Relaxed structures from a DFT study of Nb on Sc's site in Sc2O3 (Ia-3)

They can include metastable forms and reference structures, such as a clean host or a free molecule. Learned potentials proposed many of the starting structures, and made any amorphous part.

A periodic cell (NbO48Sc31, charge +1, atomic moments summing to 0.8 μB), relaxed in r2SCAN with forces of up to 0.15 eV/Å left:
80
Lattice="0 0 -9.8336 0 9.8336 0 9.8336 0 0" pbc="T T T"
O 6.31 3.629 -8.89
O 1.39 6.212 -8.892
O 8.457 8.547 -8.897
O 3.438 1.239 -8.818
O 3.974 8.424 -8.556
O 8.891 1.393 -8.549
O 0.935 3.532 -8.549
O 5.854 6.311 -8.549
O 6.191 0.94 -8.446
O 3.629 3.952 -8.442
O 8.543 5.862 -8.44
O 1.328 8.904 -8.431
Sc 4.937 2.471 -7.71
Sc 9.826 7.363 -7.723
Nb 2.815 -0.001 -7.376
Sc 7.726 0 -7.378
Sc 2.114 4.917 -7.378
Sc 7.03 4.917 -7.378
Sc 9.825 2.472 -7.034
Sc 4.936 7.362 -7.043
O 1.328 0.932 -6.325
O 8.543 3.973 -6.313
O 3.629 5.882 -6.313
O 6.191 8.892 -6.309
O 3.975 1.408 -6.198
O 5.854 3.524 -6.205
O 0.934 6.302 -6.207
O 8.892 8.44 -6.206
O 8.458 1.287 -5.859
O 1.39 3.623 -5.864
O 6.311 6.204 -5.864
O 3.437 8.596 -5.936
Sc 4.943 0.021 -4.909
Sc 2.456 2.129 -4.893
Sc 7.381 2.809 -4.916
Sc 4.92 4.925 -4.917
Sc 9.827 4.914 -4.917
Sc 2.432 7.01 -4.911
Sc 7.376 7.717 -4.92
Sc 9.823 9.825 -4.906
O 6.31 1.285 -3.985
O 3.528 3.635 -3.976
O 8.441 6.205 -3.979
O 1.399 8.543 -3.981
O 0.94 1.391 -3.635
O 8.893 3.523 -3.633
O 3.97 6.318 -3.638
O 5.849 8.45 -3.635
O 3.635 0.94 -3.531
O 6.204 3.976 -3.529
O 1.29 5.855 -3.53
O 8.547 8.897 -3.529
Sc 4.918 2.464 -2.805
Sc 9.83 7.371 -2.806
Sc 2.114 0.001 -2.462
Sc 7.029 0 -2.46
Sc 2.808 4.916 -2.461
Sc 7.721 4.918 -2.461
Sc 9.83 2.463 -2.116
Sc 4.917 7.37 -2.117
O 8.547 0.938 -1.393
O 1.289 3.979 -1.391
O 6.203 5.857 -1.393
O 3.633 8.895 -1.39
O 5.848 1.385 -1.285
O 3.971 3.515 -1.283
O 8.895 6.31 -1.29
O 0.941 8.444 -1.288
O 1.397 1.29 -0.941
O 8.44 3.628 -0.944
O 3.527 6.199 -0.946
O 6.308 8.548 -0.935
Sc 9.822 0.009 -0.015
Sc 7.377 2.116 -0.001
Sc 2.431 2.822 -0.012
Sc 4.92 4.91 -0.004
Sc 9.826 4.92 -0.003
Sc 7.382 7.024 -0.006
Sc 2.456 7.706 -0.027
Sc 4.941 9.814 -0.012

A periodic cell (NbO48Sc31, charge -4), relaxed in r2SCAN with forces of up to 0.17 eV/Å left:
80
Lattice="0 0 -9.8336 0 9.8336 0 9.8336 0 0" pbc="T T T"
Sc 4.904 0.04 -9.829
Sc 4.899 4.936 -9.824
Sc 9.806 4.953 -9.823
Sc 7.381 7.027 -9.782
Sc 2.497 7.79 -9.721
O 3.562 1.363 -9.005
O 1.356 6.227 -8.955
O 6.289 3.634 -8.902
O 8.468 8.553 -8.904
O 8.854 1.44 -8.599
O 0.918 3.549 -8.575
O 4.117 8.506 -8.554
O 6.213 0.963 -8.45
O 3.603 4.004 -8.453
O 8.505 5.811 -8.452
O 5.832 6.303 -8.534
O 1.283 9.087 -8.549
Sc 4.866 2.413 -7.75
Sc 0.212 7.529 -7.629
Sc 7.724 0.001 -7.384
Sc 2.068 4.941 -7.387
Sc 6.991 4.934 -7.363
Sc 9.8 2.483 -7.056
Nb 2.667 9.489 -7.089
Sc 4.822 7.41 -6.989
O 1.253 1.083 -6.493
O 8.495 3.983 -6.291
O 3.598 5.745 -6.275
O 6.23 8.92 -6.311
O 4.003 1.326 -6.229
O 5.824 3.494 -6.203
O 0.78 6.164 -6.227
O 8.829 8.419 -6.221
O 8.428 1.279 -5.902
O 1.39 3.633 -5.864
O 6.299 6.199 -5.827
O 3.741 8.427 -5.499
Sc 2.329 7.085 -5.094
Sc 0.229 9.707 -5.097
Sc 2.46 2.044 -4.985
Sc 4.962 0.024 -4.909
Sc 7.371 2.784 -4.942
Sc 4.883 4.933 -4.903
Sc 9.827 4.873 -4.902
Sc 7.378 7.733 -4.921
O 3.506 3.616 -3.974
O 8.421 6.183 -3.961
O 6.355 1.295 -3.942
O 1.405 8.479 -3.853
O 0.961 1.369 -3.676
O 8.865 3.488 -3.632
O 4.011 6.278 -3.584
O 5.907 8.442 -3.593
O 3.668 0.957 -3.483
O 6.205 3.972 -3.521
O 1.266 5.828 -3.541
O 8.571 8.869 -3.534
Sc 4.911 2.468 -2.811
Sc 0 7.382 -2.794
Sc 2.807 4.949 -2.486
Sc 7.709 4.918 -2.462
Sc 2.117 9.82 -2.478
Sc 7.064 9.816 -2.47
Sc 0.021 2.447 -2.152
Sc 4.904 7.388 -2.106
O 8.55 0.973 -1.435
O 1.273 3.991 -1.424
O 6.2 5.856 -1.382
O 3.638 8.907 -1.387
O 5.88 1.419 -1.304
O 3.98 3.551 -1.301
O 8.864 6.318 -1.283
O 0.932 8.438 -1.275
O 1.392 1.31 -0.988
O 8.43 3.64 -0.965
O 3.52 6.228 -0.911
O 6.333 8.553 -0.93
Sc 9.818 0.012 -0.042
Sc 7.364 2.134 -0.02
Sc 2.451 2.821 -0.011

A periodic cell (NbO48Sc31, charge -3, atomic moments summing to 0.8 μB), relaxed in r2SCAN with forces of up to 0.19 eV/Å left:
80
Lattice="0 0 -9.8336 0 9.8336 0 9.8336 0 0" pbc="T T T"
Sc 4.902 0.04 -9.821
Sc 4.904 4.929 -9.828
Sc 9.805 4.948 -9.822
Sc 7.388 7.029 -9.788
Sc 2.491 7.763 -9.759
O 3.572 1.373 -9.014
O 1.357 6.224 -8.959
O 6.285 3.626 -8.898
O 8.471 8.554 -8.901
O 8.87 1.423 -8.584
O 0.92 3.545 -8.564
O 1.299 9.068 -8.566
O 3.605 4.006 -8.452
O 8.505 5.814 -8.452
O 5.831 6.301 -8.534
O 4.086 8.499 -8.545
O 6.212 0.959 -8.441
Sc 4.861 2.417 -7.742
Sc 0.2 7.515 -7.637
Sc 2.074 4.945 -7.389
Sc 7.001 4.925 -7.37
Sc 7.721 9.828 -7.384
Nb 2.65 9.486 -7.114
Sc 9.809 2.474 -7.047
Sc 4.839 7.38 -7.001
O 1.272 1.07 -6.411
O 8.504 3.968 -6.298
O 3.6 5.758 -6.274
O 6.223 8.905 -6.322
O 3.962 1.313 -6.22
O 5.822 3.489 -6.2
O 0.781 6.162 -6.234
O 8.825 8.416 -6.218
O 8.435 1.276 -5.895
O 1.388 3.629 -5.854
O 6.297 6.194 -5.841
O 3.732 8.456 -5.556
Sc 2.32 7.105 -5.112
Sc 0.172 9.715 -5.068
Sc 2.465 2.095 -4.95
Sc 4.981 0.027 -4.915
Sc 7.372 2.785 -4.939
Sc 4.89 4.938 -4.9
Sc 9.823 4.878 -4.9
Sc 7.378 7.722 -4.92
O 3.511 3.622 -3.975
O 8.419 6.183 -3.961
O 6.353 1.297 -3.943
O 1.409 8.513 -3.863
O 0.972 1.378 -3.67
O 8.866 3.49 -3.63
O 1.269 5.847 -3.552
O 4.016 6.286 -3.587
O 5.902 8.446 -3.604
O 3.66 0.959 -3.507
O 6.204 3.97 -3.518
O 8.569 8.868 -3.533
Sc 4.919 2.468 -2.803
Sc 0.005 7.378 -2.797
Sc 7.709 4.917 -2.457
Sc 2.805 4.961 -2.489
Sc 2.121 9.827 -2.463
Sc 7.061 9.816 -2.465
Sc 0.017 2.456 -2.147
Sc 4.913 7.385 -2.11
O 8.549 0.97 -1.429
O 1.273 3.997 -1.425
O 6.205 5.857 -1.379
O 3.639 8.906 -1.386
O 5.88 1.415 -1.3
O 3.978 3.556 -1.307
O 8.87 6.319 -1.285
O 0.937 8.437 -1.277
O 1.385 1.313 -0.983
O 8.431 3.633 -0.958
O 3.525 6.228 -0.916
O 6.334 8.554 -0.93
Sc 9.815 0.011 -0.048
Sc 7.367 2.128 -0.011
Sc 2.452 2.826 -0.014

A periodic cell (NbO96Sc63, charge +2), relaxed in r2SCAN:
160
Lattice="-9.8336 -9.8336 0 -9.8336 0 -9.8336 0 -9.8336 -9.8336" pbc="T T T"
O -11.162 -11.074 -18.841
O -13.809 -13.351 -18.386
O -16.043 -15.684 -18.273
Sc -12.647 -14.747 -17.203
Sc -11.956 -9.835 -17.167
Sc -14.76 -12.297 -16.86
Sc -9.798 -7.352 -16.831
O -13.458 -10.769 -16.15
O -16.042 -13.809 -16.142
O -10.781 -11.227 -16.079
O -8.537 -8.901 -16.144
O -15.685 -18.272 -16.043
O -13.81 -16.143 -16.041
O -18.273 -16.043 -15.685
O -13.362 -13.458 -15.692
O -11.231 -8.544 -15.731
Sc -12.298 -16.86 -14.76
Sc -14.751 -14.751 -14.751
Sc -17.204 -12.646 -14.746
Sc -12.297 -11.949 -14.745
Sc -9.828 -9.84 -14.745
Sc -7.367 -7.727 -14.733
O -13.351 -18.387 -13.808
O -16.142 -16.041 -13.809
O -11.231 -13.466 -13.814
O -8.445 -11.123 -13.816
O -13.355 -8.545 -13.819
O -10.769 -16.15 -13.459
O -15.692 -13.362 -13.458
O -13.815 -11.232 -13.467
O -8.899 -8.447 -13.468
O -10.771 -6.314 -13.466
O -13.457 -15.692 -13.362
O -18.386 -13.809 -13.35
O -8.545 -13.819 -13.354
O -11.122 -10.774 -13.372
O -6.201 -8.895 -13.353
Sc -14.746 -17.204 -12.646
Sc -9.833 -12.295 -12.643
Sc -16.86 -14.759 -12.297
Sc -11.949 -14.744 -12.297
Sc -2.836 -9.869 -12.316
Sc -12.642 -9.833 -12.296
Sc -7.726 -9.836 -12.287
Sc -11.94 -4.932 -12.299
Sc -9.835 -17.167 -11.957
Sc -14.744 -12.297 -11.949
Sc -4.932 -12.3 -11.94
Sc -9.831 -7.38 -11.941
O -11.074 -18.84 -11.161
O -8.544 -15.731 -11.231
O -13.466 -13.815 -11.231
O -16.079 -10.781 -11.227
O -6.199 -10.768 -11.221
O -11.123 -8.895 -11.23
O -8.543 -5.852 -11.223
O -10.773 -13.371 -11.122
O -18.841 -11.162 -11.075
O -8.895 -11.23 -11.123
O -13.815 -8.445 -11.123
O -3.936 -8.436 -11.123
O -5.848 -6.312 -11.122
O -10.766 -3.523 -11.129
O -11.227 -16.08 -10.781
O -16.15 -13.458 -10.768
O -6.314 -13.465 -10.771
O -13.371 -11.123 -10.774
O -3.523 -11.129 -10.766
O -8.437 -8.544 -10.772
O -11.221 -6.199 -10.768
Sc -12.316 -2.836 -9.868
Sc -7.351 -16.83 -9.799
Sc -9.841 -14.744 -9.828
Sc -12.295 -12.642 -9.832
Sc -17.169 -11.956 -9.835
Sc -7.38 -11.941 -9.831
Sc -14.744 -9.828 -9.84
Sc -9.834 -9.834 -9.833
Sc -4.923 -9.839 -9.827
Sc -12.287 -7.727 -9.836
Sc -2.5 -7.711 -9.832
Sc -7.372 -7.024 -9.835
Sc -9.827 -4.922 -9.839
Sc -4.917 -4.917 -9.834
O -8.446 -13.468 -8.899
O -11.23 -11.123 -8.895
O -16.144 -8.537 -8.901
O -6.296 -8.544 -8.893
O -13.353 -6.202 -8.896
O -3.517 -6.209 -8.899
O -8.44 -3.588 -8.886
O -0.826 -8.505 -8.593
O -8.901 -16.144 -8.538
O -13.819 -13.355 -8.545
O -15.731 -11.231 -8.545
O -5.852 -11.222 -8.544
O -10.772 -8.437 -8.544
O -8.894 -6.296 -8.545
O -8.593 -0.826 -8.505
O -11.124 -13.816 -8.444
O -8.544 -10.772 -8.437
O -13.468 -8.899 -8.446
O -3.588 -8.886 -8.439
O -6.201 -5.852 -8.436
O -11.123 -3.936 -8.435
Sc -9.836 -12.287 -7.726
Sc -14.734 -7.367 -7.727
Sc -4.923 -7.37 -7.718
Sc -9.832 -2.499 -7.711
Sc -7.727 -14.734 -7.367
Sc -16.831 -9.798 -7.351
Sc -11.941 -9.831 -7.38
Sc -7.025 -9.834 -7.371
Sc -7.718 -4.923 -7.37
Sc -2.807 -4.907 -7.37
Sc -9.834 -7.372 -7.024
Sc -4.921 -2.463 -7.021
O -13.465 -10.772 -6.314
O -8.544 -8.893 -6.295
O -1.28 -5.858 -6.316
O -11.122 -5.848 -6.312
O -6.209 -3.975 -6.305
O -8.896 -13.353 -6.201
O -10.768 -11.221 -6.199
O -5.852 -8.435 -6.2
O -3.975 -6.305 -6.209
O -8.898 -3.517 -6.209
O -11.223 -8.543 -5.851
O -8.436 -6.201 -5.853
O -3.525 -3.626 -5.858
O -6.317 -1.281 -5.859
O -6.313 -11.122 -5.848
Sc -12.3 -11.94 -4.933
Sc -9.839 -9.827 -4.923
Sc -4.917 -9.833 -4.917
Sc -7.369 -7.718 -4.922
Sc -2.463 -7.02 -4.92
Sc -9.833 -4.917 -4.917
Sc -4.916 -4.916 -4.916
Sc 0 -4.916 -4.917
Sc -7.37 -2.807 -4.907
Sc -4.917 0 -4.917
O -6.305 -6.209 -3.975
O -1.394 -3.624 -3.982
O -8.436 -11.123 -3.937
O -8.886 -8.44 -3.587
O -5.857 -3.525 -3.626
O -3.983 -1.394 -3.624
O -11.129 -10.766 -3.523
O -6.209 -8.898 -3.517
O -3.625 -5.858 -3.525
Sc -9.869 -12.316 -2.836
Sc -4.907 -7.37 -2.807
Sc -7.711 -9.833 -2.5
Sc -7.02 -4.92 -2.463
O -3.624 -3.982 -1.394
O -5.858 -6.316 -1.28
O -8.505 -8.593 -0.826
Sc -4.917 -4.917 0
Nb 0 0 0.001

A periodic cell (NbO96Sc63, atomic moments summing to 1.6 μB), relaxed in r2SCAN:
160
Lattice="-9.8336 -9.8336 0 -9.8336 0 -9.8336 0 -9.8336 -9.8336" pbc="T T T"
O -11.273 -11.129 -18.662
O -13.815 -13.358 -18.379
O -16.04 -15.69 -18.274
Sc -12.647 -14.753 -17.211
Sc -11.963 -9.832 -17.185
Sc -14.753 -12.295 -16.857
Sc -9.826 -7.378 -16.856
O -16.041 -13.815 -16.144
O -13.469 -10.776 -16.135
O -8.548 -8.901 -16.139
O -15.691 -18.271 -16.038
O -13.812 -16.148 -16.039
O -10.774 -11.229 -16.017
O -18.272 -16.042 -15.688
O -13.357 -13.464 -15.688
O -11.222 -8.541 -15.681
Sc -12.29 -16.858 -14.75
Sc -14.749 -14.753 -14.751
Sc -17.212 -12.646 -14.751
Sc -12.293 -11.945 -14.742
Sc -9.837 -9.837 -14.741
Sc -7.376 -7.729 -14.746
O -13.354 -18.382 -13.811
O -16.143 -16.042 -13.811
O -11.228 -13.465 -13.808
O -8.441 -11.125 -13.808
O -13.354 -8.544 -13.814
O -10.768 -16.143 -13.462
O -15.688 -13.359 -13.462
O -13.815 -11.226 -13.46
O -8.895 -8.441 -13.459
O -10.771 -6.308 -13.462
O -13.46 -15.691 -13.356
O -18.381 -13.811 -13.354
O -8.545 -13.814 -13.357
O -6.205 -8.897 -13.355
O -11.123 -10.775 -13.345
Sc -14.747 -17.212 -12.645
Sc -9.833 -12.295 -12.639
Sc -16.857 -14.752 -12.294
Sc -11.937 -14.754 -12.288
Sc -12.643 -9.833 -12.291
Sc -7.727 -9.836 -12.29
Sc -2.806 -9.843 -12.29
Sc -11.94 -4.913 -12.291
Sc -9.815 -17.2 -11.947
Sc -14.745 -12.294 -11.943
Sc -4.918 -12.291 -11.939
Sc -9.834 -7.375 -11.941
O -11.104 -18.715 -11.242
O -8.542 -15.676 -11.221
O -13.461 -13.815 -11.226
O -16.028 -10.776 -11.232
O -6.205 -10.77 -11.225
O -11.122 -8.893 -11.227
O -8.543 -5.857 -11.229
O -10.772 -13.357 -11.119
O -18.708 -11.218 -11.128
O -8.895 -11.229 -11.121
O -13.812 -8.44 -11.125
O -3.968 -8.442 -11.122
O -5.851 -6.312 -11.123
O -10.768 -3.517 -11.122
O -11.227 -16.04 -10.768
O -16.144 -13.461 -10.772
O -6.309 -13.459 -10.771
O -13.355 -11.123 -10.77
O -3.525 -11.12 -10.771
O -8.441 -8.545 -10.772
O -11.228 -6.203 -10.774
Sc -7.378 -16.864 -9.835
Sc -9.836 -14.752 -9.831
Sc -12.292 -12.643 -9.832
Sc -17.198 -11.947 -9.836
Sc -7.376 -11.941 -9.832
Sc -14.751 -9.833 -9.837
Sc -9.834 -9.834 -9.834
Sc -4.918 -9.834 -9.831
Sc -12.293 -7.726 -9.836
Sc -2.471 -7.72 -9.832
Sc -7.377 -7.024 -9.836
Sc -9.832 -4.915 -9.837
Sc -4.918 -4.917 -9.834
Sc -12.29 -2.802 -9.832
O -8.441 -13.463 -8.895
O -11.228 -11.121 -8.896
O -16.143 -8.546 -8.897
O -6.314 -8.544 -8.898
O -13.359 -6.208 -8.898
O -3.525 -6.205 -8.896
O -8.441 -3.627 -8.9
O -8.901 -16.149 -8.546
O -13.817 -13.355 -8.545
O -15.701 -11.225 -8.546
O -5.856 -11.227 -8.544
O -10.773 -8.438 -8.548
O -0.961 -8.448 -8.539
O -8.897 -6.31 -8.549
O -11.126 -13.81 -8.439
O -8.546 -10.773 -8.441
O -13.463 -8.896 -8.443
O -3.641 -8.891 -8.437
O -6.207 -5.852 -8.442
O -11.127 -3.99 -8.447
O -8.564 -0.952 -8.425
Sc -9.835 -12.292 -7.728
Sc -14.751 -7.376 -7.728
Sc -4.923 -7.373 -7.725
Sc -9.853 -2.467 -7.722
Sc -7.729 -14.753 -7.377
Sc -16.862 -9.823 -7.378
Sc -11.941 -9.831 -7.378
Sc -7.025 -9.834 -7.377
Sc -7.731 -4.913 -7.38
Sc -2.812 -4.914 -7.374
Sc -9.836 -7.372 -7.028
Sc -4.921 -2.454 -7.024
O -13.464 -10.769 -6.313
O -8.546 -8.892 -6.323
O -11.123 -5.853 -6.311
O -1.288 -5.855 -6.313
O -6.209 -3.975 -6.312
O -8.898 -13.359 -6.206
O -10.773 -11.226 -6.209
O -5.854 -8.441 -6.209
O -3.98 -6.308 -6.206
O -8.9 -3.524 -6.206
O -6.314 -11.123 -5.854
O -11.228 -8.542 -5.86
O -8.441 -6.202 -5.86
O -3.525 -3.625 -5.857
O -6.314 -1.285 -5.857
Sc -12.293 -11.937 -4.922
Sc -9.831 -9.83 -4.926
Sc -4.917 -9.833 -4.918
Sc -7.376 -7.722 -4.926
Sc -2.457 -7.021 -4.917
Sc -9.834 -4.917 -4.917
Sc -4.919 -4.914 -4.917
Sc -0.001 -4.917 -4.917
Sc -7.379 -2.809 -4.918
Sc -4.918 0 -4.917
O -8.446 -11.126 -3.987
O -6.312 -6.203 -3.979
O -1.396 -3.624 -3.98
O -8.894 -8.438 -3.651
O -5.856 -3.519 -3.629
O -3.978 -1.395 -3.629
O -11.121 -10.765 -3.529
O -6.199 -8.892 -3.533
O -3.627 -5.852 -3.524
Sc -9.842 -12.288 -2.811
Sc -4.916 -7.372 -2.812
Sc -7.706 -9.835 -2.483
Sc -7.022 -4.913 -2.457
O -3.628 -3.977 -1.394
O -5.854 -6.309 -1.29
O -8.393 -8.537 -1.008
Sc -4.918 -4.917 -0.001
Nb 0.001 0.002 0

A periodic cell (NbO96Sc63, charge -2, atomic moments summing to 1.6 μB), relaxed in r2SCAN:
160
Lattice="-9.8336 -9.8336 0 -9.8336 0 -9.8336 0 -9.8336 -9.8336" pbc="T T T"
Nb -19.493 -19.493 -19.493
O -11.219 -11.108 -18.695
O -13.816 -13.353 -18.377
O -16.051 -15.691 -18.249
Sc -12.651 -14.75 -17.214
Sc -11.942 -9.823 -17.218
Sc -14.749 -12.29 -16.857
Sc -9.715 -7.494 -16.942
O -15.691 -18.249 -16.052
O -16.037 -13.802 -16.139
O -13.466 -10.774 -16.145
O -13.802 -16.139 -16.037
O -10.784 -11.244 -16.011
O -8.516 -8.96 -16.012
O -18.248 -16.052 -15.691
O -13.358 -13.462 -15.686
O -11.2 -8.561 -15.675
Sc -14.755 -14.756 -14.756
Sc -12.289 -16.857 -14.749
Sc -17.214 -12.651 -14.749
Sc -12.292 -11.943 -14.749
Sc -9.84 -9.844 -14.731
Sc -7.377 -7.739 -14.739
O -13.352 -18.377 -13.816
O -16.138 -16.037 -13.802
O -11.225 -13.467 -13.818
O -8.437 -11.136 -13.786
O -13.349 -8.546 -13.825
O -10.773 -16.145 -13.467
O -15.685 -13.359 -13.462
O -13.818 -11.226 -13.467
O -10.767 -6.312 -13.459
O -13.462 -15.686 -13.359
O -18.377 -13.817 -13.352
O -6.204 -8.899 -13.354
O -8.898 -8.444 -13.423
O -8.545 -13.825 -13.349
O -11.128 -10.792 -13.333
Sc -14.748 -17.215 -12.651
Sc -9.829 -12.301 -12.641
Sc -16.856 -14.749 -12.29
Sc -11.942 -14.749 -12.293
Sc -12.641 -9.83 -12.301
Sc -7.728 -9.838 -12.288
Sc -2.783 -9.823 -12.279
Sc -11.942 -4.912 -12.296
Sc -9.823 -17.218 -11.943
Sc -14.748 -12.293 -11.943
Sc -4.911 -12.297 -11.942
Sc -9.833 -7.375 -11.935
O -11.107 -18.694 -11.22
O -8.561 -15.675 -11.201
O -13.467 -13.818 -11.226
O -16.011 -10.784 -11.245
O -6.205 -10.776 -11.232
O -11.115 -8.897 -11.227
O -8.543 -5.86 -11.228
O -10.791 -13.333 -11.128
O -18.695 -11.22 -11.107
O -8.896 -11.228 -11.116
O -3.999 -8.453 -11.137
O -13.785 -8.438 -11.135
O -5.851 -6.315 -11.121
O -10.772 -3.519 -11.117
O -11.244 -16.011 -10.784
O -16.144 -13.467 -10.774
O -6.311 -13.459 -10.767
O -13.332 -11.129 -10.792
O -3.518 -11.118 -10.772
O -8.437 -8.547 -10.76
O -11.231 -6.205 -10.776
Sc -2.475 -7.708 -9.858
Sc -9.843 -14.731 -9.84
Sc -12.301 -12.641 -9.829
Sc -17.218 -11.943 -9.823
Sc -7.374 -11.936 -9.833
Sc -14.73 -9.841 -9.844
Sc -9.832 -9.833 -9.833
Sc -4.917 -9.834 -9.838
Sc -12.288 -7.729 -9.837
Sc -7.376 -7.022 -9.833
Sc -9.837 -4.918 -9.833
Sc -4.922 -4.91 -9.826
Sc -12.28 -2.784 -9.822
Sc -7.493 -16.942 -9.715
O -16.012 -8.517 -8.96
O -8.444 -13.423 -8.898
O -11.227 -11.116 -8.897
O -6.324 -8.546 -8.901
O -13.354 -6.205 -8.899
O -3.542 -6.198 -8.899
O -8.441 -3.677 -8.909
O -15.674 -11.201 -8.562
O -8.959 -16.013 -8.517
O -13.825 -13.35 -8.545
O -5.859 -11.228 -8.544
O -10.76 -8.438 -8.546
O -1.115 -8.33 -8.51
O -8.901 -6.325 -8.546
O -11.137 -3.999 -8.452
O -11.135 -13.786 -8.438
O -8.546 -10.761 -8.438
O -13.423 -8.899 -8.443
O -3.676 -8.909 -8.441
O -6.213 -5.858 -8.44
O -8.509 -1.116 -8.331
Sc -9.837 -12.288 -7.729
Sc -14.739 -7.378 -7.739
Sc -4.918 -7.377 -7.732
Sc -9.857 -2.476 -7.708
Sc -16.941 -9.716 -7.493
Sc -7.738 -14.74 -7.378
Sc -11.935 -9.834 -7.374
Sc -7.022 -9.832 -7.376
Sc -7.732 -4.919 -7.377
Sc -2.8 -4.926 -7.37
Sc -9.832 -7.377 -7.022
Sc -4.943 -2.428 -7.029
O -13.459 -10.768 -6.311
O -8.546 -8.902 -6.324
O -11.12 -5.852 -6.315
O -1.29 -5.846 -6.309
O -6.208 -3.98 -6.315
O -8.898 -13.355 -6.204
O -10.776 -11.232 -6.205
O -5.857 -8.44 -6.213
O -3.98 -6.316 -6.209
O -8.899 -3.543 -6.198
O -6.314 -11.121 -5.852
O -11.227 -8.544 -5.859
O -8.44 -6.214 -5.858
O -3.53 -3.624 -5.855
O -6.309 -1.29 -5.846
Sc -12.296 -11.943 -4.912
Sc -9.833 -9.838 -4.917
Sc -4.91 -9.826 -4.922
Sc -7.377 -7.732 -4.918
Sc -2.428 -7.029 -4.944
Sc -9.826 -4.922 -4.91
Sc -4.918 -4.918 -4.918
Sc -0.003 -4.943 -4.939
Sc -7.37 -2.801 -4.925
Sc -4.938 -0.004 -4.943
O -8.452 -11.138 -3.999
O -6.315 -6.209 -3.98
O -1.39 -3.627 -3.975
O -8.909 -8.442 -3.676
O -5.854 -3.531 -3.624
O -3.975 -1.39 -3.627
O -11.117 -10.773 -3.519
O -6.197 -8.899 -3.542
O -3.623 -5.855 -3.531
Sc -9.822 -12.28 -2.784
Sc -4.924 -7.37 -2.8
Sc -7.708 -9.858 -2.475
Sc -7.029 -4.944 -2.428
O -3.627 -3.976 -1.39
O -5.845 -6.309 -1.29
O -8.33 -8.51 -1.115
Sc -4.942 -4.939 -0.004
